We ran hybrid DFT (HSE06) on LiRhSi2O6 (C2/c) and found that its theoretical minimum direct band gap is 3.92 eV. When monoclinic I4 Pd1 Tl2 (P2_1/c) is calculated with hybrid DFT (HSE06), the theoretical minimum direct band gap is 1.69 eV. In experiments on NaBiO3 (R-3), the band gap is 2.53 eV. When ilmenite NaBiO3 is calculated with hybrid DFT (HSE06), the theoretical minimum direct band gap is 2.74 eV and the bandgap calculated with spin–orbit coupling (SOC) is 2.68 eV. We ran hybrid DFT (HSE06) on monoclinic Li2 O12 P4 Sr1 (C2) and found that its theoretical minimum direct band gap is 7.20 eV and its ρ is 2.55 g/cm³. We ran hybrid DFT (HSE06) on double perovskite Ba2InTaO6 and found that its theoretical minimum direct band gap is 5.97 eV, its ρ is 7.77 g/cm³ and its energy relative to the most stable decomposition products is -65 meV per atom. We ran r2SCAN+U on triclinic Co4 F15 (P1) and found that its theoretical minimum direct band gap is 1.08 eV. As measured, Bi1 I1 Te1 (P-3m1) has a band gap of 0.38 eV. When trigonal Bi1 I1 Te1 (P3m1) is calculated with hybrid DFT (HSE06), the theoretical minimum direct band gap is 1.63 eV. We ran hybrid DFT (HSE06) on tetragonal Cs1 La1 O4 Ti1 (P4/nmm) and found that its theoretical minimum direct band gap is 3.75 eV, its ρ is 5.44 g/cm³ and its energy relative to the most stable decomposition products is 83 meV per atom. When Li2InO2F (Pmmn) is calculated with hybrid DFT (HSE06), the theoretical minimum direct band gap is 4.31 eV. When hexagonal BaI2 is calculated with hybrid DFT (HSE06), the theoretical minimum direct band gap is 3.96 eV. We ran hybrid DFT (HSE06) on monoclinic Ba1 Co2 O4 (P2_1/m) and found that its theoretical minimum direct band gap is 4.06 eV and its ρ is 6.21 g/cm³. When monoclinic Mn4 S8 W1 (Cm) is calculated with DFT (r2SCAN), the theoretical minimum direct band gap is 0.22 eV. We ran hybrid DFT (HSE06) on orthorhombic Cu2 O4 Sr3 (Amm2) and found that its theoretical minimum direct band gap is 3.04 eV. We ran hybrid DFT (HSE06) on tetragonal Al1 As2 Li1 Sr1 (I-4m2) and found that its theoretical minimum direct band gap is 1.54 eV. When half-Heusler TiCoSb (F-43m) is calculated with hybrid DFT (HSE06), the theoretical minimum direct band gap is 2.40 eV. When CsMn2AsS (Cmcm) is calculated with DFT (r2SCAN), the theoretical minimum direct band gap is 1.37 eV. When rhombohedral As2 Co1 O6 Ti1 (R3) is calculated with r2SCAN+U, the theoretical minimum direct band gap is 2.58 eV. Experimentally, TiO(SO4) (orthorhombic, Pmn21) has a density of 2.96 g/cm³. When TiO(SO4) (Pnma) is calculated with hybrid DFT (HSE06), the theoretical minimum direct band gap is 3.77 eV, the ρ is 2.78 g/cm³ and the energy relative to the most stable decomposition products is -54 meV per atom. We ran HSEsol on orthorhombic Cs2 N1 O2 Ta1 (Cmcm) and found that its theoretical minimum direct band gap is 3.71 eV, its ρ is 6.62 g/cm³ and its energy relative to the most stable decomposition products is 66 meV per atom. In the lab, Cu2ZnSiS4 (wurtz-stannite, Pmn21) shows a smallest direct gap of 3.32 eV (300 K). When kesterite Cu2ZnSiS4 is calculated with hybrid DFT (HSE06), the theoretical minimum direct band gap is 2.99 eV. When trigonal Ba1 K1 O4 V1 (P-3m1) is calculated with hybrid DFT (HSE06), the theoretical minimum direct band gap is 5.52 eV. In experiments on NaRhO2 (R-3m), the band gap is 1.8 eV (298 K, UV-vis diffuse reflectance). When O3-NaRhO2 is calculated with DFT (r2SCAN), the theoretical minimum direct band gap is 1.84 eV. We ran hybrid DFT (HSE06) on orthorhombic Ca1 F6 Pb1 (Cmcm) and found that its theoretical minimum direct band gap is 5.98 eV, its ρ is 3.39 g/cm³ and its energy relative to the most stable decomposition products is 33 meV per atom. We ran hybrid DFT (HSE06) on orthorhombic As1 Fe2 K1 S2 (Cmcm) and found that its theoretical minimum direct band gap is 1.52 eV. Experimentally, AgBr (phase not stated) has a smallest direct gap of 4.44 eV (4.2 K, exciton peak plus binding energy, optical absorption). We ran hybrid DFT (HSE06) on rock-salt AgBr (Fm-3m) and found that its theoretical minimum direct band gap is 3.87 eV. When cubic Cl1 O3 Rb1 (I-43m) is calculated with DFT (PBE), the theoretical minimum direct band gap is 4.76 eV. When tetragonal Cl5 Cs2 Cu1 Pd1 (P4/mmm) is calculated with hybrid DFT (HSE06), the theoretical minimum direct band gap is 1.54 eV. We ran DFT (PBE) on orthorhombic Cu1 Eu1 Gd1 Te3 (Cmcm) and found that its theoretical minimum direct band gap is 0.25 eV. We ran hybrid DFT (HSE06) on Te2O5 (P21) and found that its theoretical minimum direct band gap is 3.36 eV. We ran r2SCAN+rVV10 on trigonal Bi1 Ge1 O6 Ta1 (P312) and found that its theoretical minimum direct band gap is 2.71 eV. In experiments on Cl1 Cu1 Hg1 S1 (orthorhombic), the density is 6.16 g/cm³ (295 K, calculated from X-ray cell). We ran HSE06+D3 on orthorhombic Cl1 Cu1 Hg1 S1 (Pmma) and found that its theoretical minimum direct band gap is 2.30 eV, its ρ is 6.27 g/cm³ and its energy relative to the most stable decomposition products is 6 meV per atom. We ran hybrid DFT (HSE06) on K2Ag2SnSe4 (P2/c) and found that its theoretical minimum direct band gap is 1.79 eV.